Computed values

Q: What does r²SCAN give for Co2NbAl (P63/mmc)?
A: The largest atomic magnetic moment is 1.26 μ_B, the volume magnetization μ_0M is 0.00 T, the magnitude of the spin polarization at the Fermi level is 0.00 % and the energy advantage of parallel spin alignment over the best alternative arrangement is -72 meV per magnetic atom.
In the lab, Co2NbAl (Fm-3m) shows a saturation moment per atom of 0.338 μB (at 4.2 or 5 K). In the lab, Co2NbAl (Fm-3m) shows an ordered moment of 0.67 μB (for Co).

Q: What does r²SCAN give for RbAgZrTeS2 (P21/m)?
A: The net magnetization is 0.00 Bohr magnetons per atom.